NaSrHgBi [F-43m] was studied in DFT (r2SCAN), where its harmonic average of the effective mass of holes over crystal directions equals 0.272 m_e.
Within DFT (PBEsol), cubic Mn2FeGe [F-43m] (remark: doubtful) is found to have a formation enthalpy of -0.18 eV atom⁻¹.
Within DFT (r2SCAN), rhombohedral Ta2Nb2C3 [R3m] (4:4 superlattice) is found to have a calculated density of 11.18 g/cm3, a mean nearest-neighbour distance of 2.200 angstrom, an a of 3.144 angstrom, a c of 60.76 angstrom, a mean Ta–neighbor distance (3 nearest neighbors) of 2.195 angstrom and a mean Nb–neighbor distance (3 nearest neighbors) of 2.207 angstrom.
Within DFT (PBEsol), tetragonal MnCo2Ga4 [P4/mmm] is found to have a magnetization M of 0.23 Bohr magnetons per atom.
Within DFT (r2SCAN), orthorhombic TaNb2SiGe [Pmc21] (4:4 superlattice) is found to have a calculated density of 9.598 g/cm3, a mean nearest-neighbour distance of 2.564 angstrom, an a of 3.524 angstrom, a length of lattice vector b of 13.55 angstrom, a c of 6.774 angstrom and a mean Si–neighbor distance (9 nearest neighbors) of 2.623 angstrom.
orthorhombic VPdPt [Pmmm] (1:1 superlattice) was studied in hybrid DFT (HSE06), where its computed band gap equals 0.00 eV.
Within WC, GeSc2S2Te2 [Imm2] is found to have a computed band gap of 0.00 eV.
HfZrAl [C2/m] (2 + 2 superlattice) was studied in DFT (r2SCAN), where its formation enthalpy equals -0.29 eV atom⁻¹.
cubic MnRhCoAl [F-43m] was studied in PBEsol+DMFT, where its largest persistent d-electron local moment in the paramagnet equals 3.547 μB and its highest instantaneous on-site magnetic moment of the d electrons equals 3.715 μB.
trigonal AgAuAl2S4 [P3m1] (1:1 superlattice) was studied in DFT (r2SCAN), where its cell volume per atom equals 18.3 Å^3/atom.
modified-fluorite RuO2 was studied in DFT (r2SCAN), where its cell volume per atom equals 9.5 Å^3/atom. In the lab, RuO2 (P42/mnm) shows a volume of 10.45 Å³/atom (diffraction).
Within r2SCAN+D3(BJ), rhombohedral ordered InAl0.5Ga0.5Se3 [R3m] (2:2 superlattice) is found to have an electron effective mass m* of 0.17 m_e.
CoSnPb [P4/mbm] (1 + 1 superlattice) was studied in hybrid DFT (HSE06) (remark: doubtful: it includes the strain energy of another functional's geometry), where its formation enthalpy equals 0.37 eV atom⁻¹.
Within DFT (PBEsol), tetragonal CaCdGa3 [I-4m2] is found to have a DOS within ~0.4 eV of EF of 0.232 states/eV per atom.
orthorhombic Ir2GaGe [Pmc21] (1:1 superlattice) was studied in PET-OMat-S (machine-learned potential), where its elastic-constant Debye temperature TD equals 284.2 K.
Within r2SCAN+rVV10, a sheet of SnGeTe2 (two layers, parallel, Sn over a deeper Te) is found to have a DOS within ~0.2 eV of EF of 0.208 states/eV per atom and an interlayer binding energy of the bilayer of 0.341 J m⁻².